Computed values

| Compound | Space group | System | Method | Calculated band gap [eV] | measured |
|---|---|---|---|---|---|
| Co6HfGe6 | P6/mmm | - | SCAN | 0.00 | - |
| WS2 | P6_3/mmc | biaxial ε_∥ = +1.5%, (0001) plane | PBE+D3(BJ) | 0.88 | unstrained WS2 (P63/mmc): band gap 1.4 eV (bulk, indirect) |
| moncheite (PtTe2) | - | biaxial ε_∥ = -1.5%, (10-10) plane | PBE+SOC | 0.00 | PtTe2 (1T monolayer, P-3m1): band gap 0.51 eV (monolayer, film, scanning tunneling spectroscopy) |
| PbSrSn2O6 | P-6m2 | at 1.5 GPa | DFT-PBEsol | 2.50 | - |
| SnSi5C6 | C2 | at p = 15 GPa | DFT-PBEsol | 1.27 | - |
| Zn2Sb2O5 | P-3m1 | - | DFT-PBEsol | 0.00 | - |
| Ni2CoRuSi8 | Cm | under uniaxial strain of +1% in the [100] direction | DFT-r2SCAN | 0.00 | - |
| CuAu-ordered Ga2SbAs | P-4m2 | +1.6% biaxial strain in the (110) plane | AM05 | 0.00 | unstrained GaAs0.5Sb0.5 (alloy, F-43m): band gap 0.81 eV |
| Sn4PbS5 | I4/mmm | - | vdW-DF | 0.21 | - |
| rutile HfO2 | - | - | GW (G0W0@PBE) | 5.52 | HfO2 (monoclinic, P21/c): band gap 5.8 eV |
| Ga3AlP4 | Cm | +3% biaxial strain in the (001) plane | HSE06@PBE | 1.82 | - |
| Ti2SrBaO6 | P4/mmm | under +4.5% shear between [110] and [001] | DFT-PBE | 1.80 | Ti2SrBaO6 (alloy, Pm-3m): band gap 3.46 eV (film, optical absorption edge) |
| La2Ni2I | P-6m2 | -0.75% biaxial strain in the (11-20) plane | DFT-PBEsol | 0.00 | - |
| MoSeTe | - | two-dimensional crystal | DFT-HSE06 | 1.85 | - |
| PbSiC2 | P3m1 | same cell size and shape as SnSiC2 | HSE06@PBE | 1.00 | - |
| ordered ZnSe0.5Te0.5 | R3m | biaxial ε_∥ = +1.5%, (0001) plane | DFT-r2SCAN | 1.07 | unstrained ZnSe0.5Te0.5 (alloy, F-43m): band gap 2.12 eV |
| zinc-blende GaAs | - | uniaxially strained by -4.5% along [111], zero transverse strain | GW (G0W0@PBE) | 0.59 | unstrained GaAs (sphalerite, F-43m): band gap 1.42 eV (298 K) |
| Nb2Pd3Te8 | Pbam | - | optB88-vdW | 0.20 | - |
| Pb2RbI5 | I4/mcm | biaxial ε_∥ = +0.75%, (110) plane | DFT-PBEsol | 1.88 | - |
| Pt2Co3Fe | P3m1 | - | DFT-PBE | 0.00 | - |
| anatase (TiO2) | - | - | DFT-HSE06 | 3.64 | band gap 3.4 eV |
| Au2Sb | P4/nmm | - | vdW-DF2 | 0.00 | - |
| ScGaIn2N4 | P3m1 | - | DFT-PBE | 0.98 | - |
| 14H-SiC | P3m1 | biaxial ε_∥ = -0.8%, (0001) plane | PBE0@PBE | 3.33 | unstrained SiC (3C): band gap 2.3 eV (indirect; same value listed for 0 K and room temperature) |
| HfSiO4 | P-421m | at 2.5 GPa | PBE0@PBE | 5.87 | HfSiO4 (amorphous) at ambient pressure: band gap 6.0 eV |
| beta-quartz SiO2 | - | under uniaxial strain of -1.5% in the [1-100] direction | HSE06@PBE | 7.45 | unstrained SiO2 (quartz, P3121): band gap 9.0 eV (approximate) |
| BaSi6N8 | Imm2 | under +3.6% shear between [001] and [010] | HSE06@PBE | 4.58 | - |
| LaCsCl4 | R-3m | at p = 4.5 GPa | rSCAN | 4.91 | - |
| ordered Sc0.5In0.5N | P4/mmm | - | DFT-HSE06 | 1.67 | - |
| ordered In0.5Al0.5N | P3m1 | under uniaxial strain of +1.5% in the [0001] direction | GW (G0W0@PBE) | 1.21 | In0.5Al0.5N (alloy, wurtzite, P63mc): optical gap 2.56 eV (film, sputtered on sapphire, degenerate n-type 10^20-10^21 cm-3, Burstein-Moss shifted) |
| Cu5Ni3 | Cm | - | DFT-PBEsol | 0.00 | - |
| Bi3Sb | Pm | uniaxially strained by +2.25% along [001], zero transverse strain | HSEsol | 0.00 | - |